Ba2LaRuO6 in P-1, +1% biaxial strain in the (100) plane, other dimensions held | PBEsol (remark: not the ground state) | maximum site-projected spin moment: 1.676 μ_B | energy relative to the unstrained structure: 2.681 meV per atom | average in-plane stress (tensile positive): 2.738 GPa; vs experimental value: unstrained Ba2LaRuO6 (P-1): ordered moment = 1.96 μB (powder, for Ru, neutron diffraction)
YZrSn4 in F-43m | rSCAN | average DOS within approximately ±0.2 eV of the Fermi level: 1.027 states/eV per atom
In4GeSb2Se in I-42m | LDA | ΔE_f: -0.13 eV/atom
TiPdGe in P-62m, -1% uniaxial strain along [11-20] | r2SCAN | lowest zone-center optical phonon frequency (negative if imaginary): 79.99 cm^-1
BaSr2Ca2O5 in C2/m | PBEsol | lowest zone-center optical phonon frequency (negative if imaginary): 70.93 cm^-1 | average ε_∞: 4.004 | long-wavelength index of refraction (isotropic average): 2.001
ZrTiO4 (zirconium titanate) in Pmc2_1 | PBEsol | calculated energy band gap: 2.80 eV; vs experimental value: ZrTiO4 (alloy, Pbcn): band gap = 3.65 eV (diffuse reflectance at room temperature)
Sr3Zn2O5 in Immm | PBEsol | Debye temperature derived from elastic moduli: 421.6 K
TiIrSi in P-62m | PBEsol | atomic volume: 14.2 Å3/atom